[PBEsol] yttrium indium oxide (YInO3) in Pnma, no. 62, shear strain of +1.5% between the [001] and [010] directions: static dielectric constant ε_0 = 38.8 [experiment: unstrained YInO3 (P63cm): static permittivity 10 (295 K, impedance spectroscopy)]
[PBEsol] La3Se2SF3 in R32, no. 155: computed minimum direct band gap = 1.275 eV
[PET-OMat-S (machine-learned potential)] TaWPt6 in P-6m2, no. 187: lowest optical phonon frequency at Γ (imaginary shown as negative) = 63.36 cm⁻¹
[WC] Mn4HgSeTe4 in I-4, on the lattice of Cd4HgSeTe4: largest single-site spin moment (m_max) = 4.790 μ_B
[EAM (force field)] Ta3WCo2 in Fmm2, no. 42, (001)-plane biaxial strain: +0.75% (remark: without LO-TO splitting): highest phonon wavenumber at q = 0 (without LO–TO splitting) = 307 cm⁻¹
[HSE06] B2 MnPd in Pm-3m, no. 221, +2.4% (001) biaxial strain, out-of-plane dimension fixed (remark: not the ground state): N(E) within ~0.2 eV of E_F = 0.314 states/eV per atom, spin polarization near the Fermi level = -10.60 %, largest single-site spin moment (m_max) = 4.522 μ_B, average in-plane normal stress (+ tensile, − compressive) = 4.583 GPa [experiment: unstrained MnPd (P4/mmm): ordered moment 4.4 μB (for Mn, neutron diffraction)]
[PET-OMat-S (machine-learned potential)] W3IrPt2 in P4/mmm, no. 123: incompressibility = 292 GPa
[HSE12s] VPt in P4/mmm, +4.5% biaxial strain in the (100) plane, other dimensions held: computed energy gap = 0.00 eV